Calculated properties

crystal, space group, case, functional, cell volume per atom [A^3/atom], expt.
tetragonal BaTiO₃, -, ε_biax = +0.5% in the (100) plane, DFT-r2SCAN, 13.1, unstrained BaTiO3 (P4mm): volume 12.85 Å³/atom (diffraction)
Ru₂NiCu₃, P3̄m1, -, DFT-PBE, 12.6, -
rutile-type FeF₂, -, +1% strain applied along the [100] axis, DFT-PBE, 12.5, unstrained FeF2 (P42/mnm): volume 12.17 Å³/atom (diffraction)
SrGaSn, P6₃/mmc, -, vdW-DF-C09, 27.8, volume 27.91 Å³/atom (diffraction)
Nb2CN, Cmmm, -, DFT-PBEsol, 10.7, -
ordered Hf₀.₅Zr₀.₅S₂, P3̄m1, -2.4% strain applied along the [11̄00] axis, PET-OMat-S+D3(BJ) (machine-learned potential), 21.3, -
PtCdIn₈, C222, -, SevenNet-l3i5 (machine-learned potential), 26.0, -
IrPdGe₂, Pmc2₁, -, PET-OMAD-S (machine-learned potential), 15.6, -
ordered HgSe₀.₄Te₀.₆, I4̄m2, -, RPBE, 35.7, -
ordered Ge₀.₅Si₀.₅O₂, P2₁, -, DFT-PBEsol, 14.8, -
Tl3AsS3, R3m, +2% biaxial strain in the (11-20) plane, PET-OMat-S (machine-learned potential), 29.9, unstrained Tl3AsS3 (R3m): volume 26.41 Å³/atom (diffraction)
ordered Sn₀.₅Ge₀.₅, Imm2, ε_biax = +1.2% in the (100) plane, PET-MAD-S 1.6 (machine-learned potential), 29.5, -